Simulation summary

Crystal, Symmetry, Case, Functional, Remark, Result, measured
monoclinic CaGe2O5, -, "Ba_Ca center, 1 in every 4 substituted", r2SCANh, -, theoretical widest gap near the Fermi level 4.057 eV; theoretical gap between filled and empty levels 4.057 eV, -
CsAuNH3, C2/c, "Hg substituting for Au, 1 in 8", HSE06, doubtful, theoretical widest gap near the Fermi level 0.529 eV; net spin moment of the cell 0.499 μB; largest spin moment on one atom 0.029 μB, -
O1-nickel dioxide, P-3m1, "In_Ni center, 1 in every 9 substituted", r2SCAN+rVV10, -, theoretical widest gap near the Fermi level 0.453 eV; theoretical gap between filled and empty levels 0.000 eV, -
C-type lutetium pyrosilicate, -, "Rh_Si center, 1 in every 6 substituted", HSE06, -, theoretical widest gap near the Fermi level 2.588 eV; theoretical gap between filled and empty levels 2.588 eV; net spin moment of the cell 1 μB; largest spin moment on one atom 0.519 μB, "undoped Lu2Si2O7 (C2/m): optical gap 7.15 eV (10 K, exciton peak in synchrotron VUV luminescence excitation)"
F6 In1 Li2 Na1, R3, "neutral Vac_Li center (site 2 of 2), calculated in a cell of 40 atoms", vdW-DF2, -, theoretical widest gap near the Fermi level 5.431 eV; theoretical gap between filled and empty levels 0.000 eV, -
Hf2SnS3Se3, P3m1, -, HSE06+D3(BJ), -, theoretical widest gap near the Fermi level 0.958 eV; theoretical gap between filled and empty levels 0.958 eV, -
Pb8 S3 Se3 Te2, Pm, "Sn_Pb center (site 1 of 8), 1 in every 16 substituted", HISS+SOC, -, theoretical widest gap near the Fermi level 0.581 eV; theoretical gap between filled and empty levels 0.581 eV, -
gallium(III) nitride, -, "Au_Ga center, x_Au = 25%", DSH, -, theoretical widest gap near the Fermi level 0.236 eV; theoretical gap between filled and empty levels 0.000 eV; net spin moment of the cell 0.080 μB; largest spin moment on one atom 0.048 μB, "undoped GaN (hexagonal, P63mc): band gap 3.36 eV (300 K)"
In4TeS3, Pm, "Ge substituting for In (site 3 of 4), 6.25% Ge", PBEsol+D3, -, theoretical widest gap near the Fermi level 0.431 eV; theoretical gap between filled and empty levels 0.000 eV, -
scheelite-type zirconium orthosilicate, -, "Sn_Si center, 1 in every 4 substituted", evGW0@r2SCAN, -, theoretical widest gap near the Fermi level 6.281 eV; theoretical gap between filled and empty levels 6.281 eV, undoped ZrSiO4 (amorphous): band gap 6.0 eV
Al2 Sr1 Te4, Cccm, "Ge_Al center, 1 in every 8 substituted", HSE06, -, theoretical widest gap near the Fermi level 0.888 eV; theoretical gap between filled and empty levels 0.000 eV, -
Cd2 S3 Zn1, Pmn2_1, "neutral S_i center, calculated in a cell of 24 atoms", TASK, -, theoretical widest gap near the Fermi level 2.149 eV; theoretical gap between filled and empty levels 2.149 eV, -
F3 Fr1 Pb1, R3c, "Sn_Pb center, 1 in every 6 substituted", SCAN, -, theoretical widest gap near the Fermi level 3.650 eV; theoretical gap between filled and empty levels 3.650 eV, -
Ba2 O5 W1, Pnma, "Fe_W center, 1 in every 4 substituted", DSH, doubtful, theoretical widest gap near the Fermi level 2.907 eV, "undoped Ba2 O5 W1 (Pnma): band gap 3.9 eV (powder, UV-vis diffuse reflectance)"
tialite (aluminium titanate), -, "Te_Al center, 1 in every 12 substituted", PBEsol, "doubtful: the moment doesn't fit the electron count, so bands are partly filled on this k-mesh", theoretical widest gap near the Fermi level 1.939 eV; theoretical gap between filled and empty levels 0.000 eV, -
B2 Ba1 Be2 F2 O6 Zn1, P-3, "N_O center, x_N = 16.7%", B3LYP, -, theoretical widest gap near the Fermi level 3.147 eV; theoretical gap between filled and empty levels 3.147 eV; net spin moment of the cell 1 μB; largest spin moment on one atom 0.589 μB, -
As2 Se1 Zn4, Cmcm, "Ge_As center (6-fold site), 1 in every 8 substituted", HSE06, -, theoretical widest gap near the Fermi level 0.761 eV; theoretical gap between filled and empty levels 0.000 eV, -
S1 Sb6 Te8, Cm, "neutral Vac_Te center (site 1 of 5), calculated in a cell of 30 atoms", B3LYP, -, theoretical widest gap near the Fermi level 0.890 eV; theoretical gap between filled and empty levels 0.890 eV, -
Ge1 Rb2 Se4 Zn1, I-42m, "P_Se center, 1 in every 16 substituted", PBEsol, doubtful, theoretical widest gap near the Fermi level 1.129 eV, -
TlNbOF4, C2, -, HSE06, -, theoretical widest gap near the Fermi level 4.944 eV; theoretical gap between filled and empty levels 4.944 eV, -
Hf1 O7 Sc2 Si1, Cm, "neutral Vac_O center (site 2 of 5), calculated in a cell of 44 atoms", r2SCAN+D3(BJ)-ATM, -, theoretical widest gap near the Fermi level 3.092 eV; theoretical gap between filled and empty levels 1.838 eV, -
LaBiO2Te, I4mm, "Pb substituting for Bi, 1 in 5", B3PW91, -, theoretical widest gap near the Fermi level 1.611 eV; theoretical gap between filled and empty levels 0.000 eV, -
Sr3ScRhO6, R-3c, "Mn substituting for Rh, 1 in 4", r²SCAN, -, theoretical widest gap near the Fermi level 1.193 eV; theoretical gap between filled and empty levels 1.193 eV, -
Hg2 S5 Se3 Zn6, R3m, "neutral Vac_S center (site 1 of 5), calculated in a cell of 48 atoms", r²SCAN, -, theoretical widest gap near the Fermi level 0.331 eV; theoretical gap between filled and empty levels 0.331 eV, -